Simulation summary

1. Ga3P2As (P3m1, trigonal): GFN1-xTB (tight binding) bulk modulus 65 GPa
2. intermetallic Ta3Hg (Pm-3m, cubic): DFT (PBEsol) density 17.26 g/cm³, mean distance to the nearest neighbour 2.935 Å, lattice constant a 4.151 Å, mean distance from the Ta site to its 12 nearest neighbours 2.935 Å
3. hafnium tungsten oxide HfWO4 (Pc, monoclinic), -0.75% biaxial strain in the (100) plane: DFT (PBE) (remark: doubtful: the gap is so narrow that the bands may be crossed or inverted) theoretical smallest direct gap 0.215 eV
4. rock-salt RbI (Fm-3m): AM05 mean electron mass 0.35 m_e; vs observed: electron mass 0.365 mₑ (the bare band mass, the polaron's being 0.72)
5. NiSi2 (Fm-3m): GFN1-xTB (tight binding) (remark: without LO-TO splitting) top optical phonon 185 cm-1
6. wurtzite GaAs: PBEsol+D3(BJ) volume 22.0 Å³/atom; vs observed: GaAs (F-43m): volume 22.59 Å³/atom (diffraction)
7. ordered Sr2Hg0.5Cd0.5Ge (R-3m, rhombohedral), -3% biaxial strain in the (11-20) plane, other dimensions held: DFT (PBE) energy relative to the unstrained cell 14.77 meV/atom, mean in-plane stress, positive in tension -2.740 GPa
8. Al6As5Sb (P3m1), +1% biaxial strain in the (0001) plane: DFT (PBE) theoretical band gap 0.62 eV